BaAg6O4 (Pnna): theory against experiment

Volume: calculated: r²SCAN 17.54 Å³/atom; HSE06 18.09 Å³/atom | experiment: 17.40 Å³/atom (diffraction)